Calculated properties

[r2SCAN meta-GGA] tetragonal Cu9Al3Ge in P-42m: second-largest principal plasma energy ħω_p as a fraction of the largest = 1, solar absorptivity of a planar surface = 32 %, light transmittance τ_v of a layer of thickness 10 nm under daylight illumination = 19 %, plasmonic quality factor −ε_1/ε_2 at 633 nm = 0.44, optical reflectance for 633 nm light = 66 %, reflectance difference between polarizations at 633 nm = 1 points
[r2SCAN meta-GGA] tetragonal Zn2Ge5N8 in P-42m: ΔH_f = -0.15 eV atom⁻¹
[AMSET without the carriers' screening of phonons (r2SCAN's bands fitted to HSE06's, with spin-orbit coupling)] cubic Ba4Zn4Sn18Ge in I-43m, temperature: 600, bands: hse06, carriers: holes, doping: 19: Fröhlich scattering fraction for holes in the impurity-free crystal at 600 K = 78 %, polar optical phonon scattering rate of holes in the pure crystal at 600 K = 67.6 per ps, p-type conductivity at p = 10¹⁹ cm⁻³ and 600 K (AMSET) = 51 S/cm, p-type Seebeck coefficient S (10¹⁹ cm⁻³, 600 K, AMSET) = 198 uV/K
[r2SCAN+rVV10] PbLuMn2Te8 in Amm2: width of the transparency window above the lowest plasmon = 0.00 eV, spectral width of the hyperbolic region = 0.78 eV, CIELAB chroma = 16, CIE 1976 lightness (L*) = 60, CIE a* = -5, CIELAB b* = -15
[r2SCAN meta-GGA] tetragonal TaNb6Al in I4/mmm, (213) face: surface energy γ = 2.47 J/m²
[r2SCAN meta-GGA] tetragonal LaCuAs2 in P4/nmm: magnetic moment = 0.00 μB per atom
[r2SCAN+rVV10] β-GaO(OH): shear modulus = 106 GPa, Young's modulus = 261 GPa
[a learned potential, harmonic, on a structure that the potential relaxed and DFT didn't] monoclinic InSb2S4Cl in C2/m, element: Cl: wavenumber of the lowest-lying q = 0 optical phonon computed with an ML potential (negative for an unstable mode) = 47 cm-1, MLIP highest zone-center phonon frequency without the non-analytical correction = 315 cm-1, lowest cell-doubling zone-boundary phonon frequency (MLIP, imaginary modes shown as negative) = 23 cm-1, MLIP minimum phonon frequency ω_min (negative if imaginary, otherwise 0) = 0 cm-1, upper limit of the phonon spectrum predicted by an ML potential = 329 cm-1, mean phonon frequency ⟨ω⟩ (MLIP) = 176 cm-1
[r2SCAN meta-GGA] orthorhombic Ca2LaTi3N6 in Pmmn: computed band gap = 0.00 eV
[Boltzmann equation in r2SCAN, with Lu's mass set to 45] Lu2O3 in R-3c, temperature: 300, mass of: Lu, mass: 45.0: orientation-averaged phonon thermal conductivity at 300 K from the Boltzmann transport equation using r²SCAN and a modified mass for one element = 17.02 W/m·K, lattice thermal conductivity along the most conductive direction at 300 K (BTE, r2SCAN, atomic mass of one element changed) = 17.50 W/m·K, r2SCAN BTE phonon thermal conductivity κ_ph in the direction of poorest heat conduction at 300 K, with one element assigned a different mass = 16.06 W/m·K, κ_L,max/κ_L,min at 300 K (r²SCAN, BTE, mass of one element modified) = 1.09, isotopically pure average lattice thermal conductivity at 300 K (r2SCAN, BTE, one element's mass changed) = 17.03 W/m·K, average phonon linewidth-to-frequency ratio at 300 K from the r2SCAN Boltzmann transport equation with the mass of one element modified = 1.18 %
[AMSET without the carriers' screening of phonons (r2SCAN's bands fitted to HSE06's, with spin-orbit coupling)] monoclinic ordered Sn0.5Ge0.5Se0.5S0.5 in P21/m: Fröhlich scattering fraction for electrons in the impurity-free crystal at 900 K = 88 %, best-to-worst-axis S²σ ratio at 900 K from AMSET, at the electron concentration that maximizes the best-axis S²σ = 2.1, peak n-type thermoelectric power factor S²σ at 900 K along the most favorable axis, from AMSET = 54.0 μW/(cm K²), electrical conductivity σ calculated with AMSET for 10¹⁹ cm⁻³ electron doping at 900 K = 50 S/cm, μ_n from AMSET at 900 K and 10¹⁹ electrons/cm³ = 31 cm² V⁻¹ s⁻¹
[r2SCANh] orthorhombic perovskite BiInO3 in Pna21: volume = 14.1 A^3/atom [expt.: volume 13.99 Å³/atom (diffraction)]
[r2SCAN meta-GGA] Ca2BeSiF2 in P63/mmc: mass density = 2.63 g/cm3, energy relative to competing phases = 73 meV per atom, cohesive energy = 4.66 eV atom⁻¹
[HSE06 hybrid DFT] InAl11O17 in P63/mmc: magnetic moment = 0.00 μB per atom
[r2SCANh, of the electrons alone, at long wavelengths] Mg2Ga2(CN2)5 in P-1: refr. index = 1.856, birefringence Δn = 0.404
[G₀W₀@r2SCAN (with r2SCAN's spin-orbit coupling added)] CsHgSbTe3 in Pmn21: computed lowest direct G₀W₀ quasiparticle gap including SOC = 1.57 eV, computed difference between the direct and fundamental band gaps (G0W0+SOC) = 0.00 eV
[vdW-DF-cx] rhombohedral LaHBr2 in R3m: ΔH_f = -1.65 eV atom⁻¹
[r2SCAN with independent particles and HSE06's gap, where absorption reaches 1 per μm] monoclinic K2CuHgSiAs3 in Pm: threshold energy hν for an absorption coefficient of 1 per micron = 1.01 eV
[r2SCAN meta-GGA] monoclinic SrSc4O6 in C2/m: bulk elastic modulus = 164 GPa
[r2SCAN, of the electrons alone, at long wavelengths] orthorhombic NdAsSe in Amm2: birefringence Δn = 0.581, refr. index = 3.680
[r2SCAN meta-GGA] rhombohedral HfTaCoNiSi2 in R3m: ΔH_f = -0.72 eV atom⁻¹
[r2SCAN+rVV10] tetragonal Cu7TlS in P4/nmm: computed band gap = 0.00 eV
[HSE06 hybrid DFT] trigonal Ga2Al4O9 in P-3c1: computed band gap = 6.62 eV
[r2SCAN meta-GGA] monoclinic TlRh5S8 in C2/m: shear modulus = 34 GPa, Young's modulus = 90 GPa
[r2SCAN+U] cubic Mg7VO8 in Fm-3m: mass density = 3.84 g/cm3, energy relative to competing phases = 8 meV per atom
[HSE06+D3] monoclinic (S4)(S6)(As4O6)2 in Cm: ΔH_f = -0.72 eV atom⁻¹
[strained cells' stresses (r2SCAN)] HgCd3Sb3As2P3 in P1: longitudinal elastic constant c_l (input to AMSET) = 64 GPa
[r2SCAN+rVV10] tetragonal Pb4MgTeSe4 in I4/m: mass density = 7.56 g/cm3, energy relative to competing phases = 55 meV per atom, cohesive energy = 3.48 eV atom⁻¹
[r2SCAN meta-GGA] CaCo2Si2 in I4/mmm: bulk elastic modulus = 120 GPa
[r2SCAN+rVV10] hexagonal NdOF in P-62m: mass density = 7.34 g/cm3, energy relative to competing phases = 134 meV per atom [expt.: NdOF (phase not stated): density 6.69 g/cm³]
[r2SCAN+U] Mo2O5 in C2/c: shear modulus = 68 GPa, Young's modulus = 173 GPa
[r2SCAN+U] tetragonal TlCuO in I41/acd: computed E_g^dir = 1.02 eV, computed fundamental gap including spin–orbit effects = 0.91 eV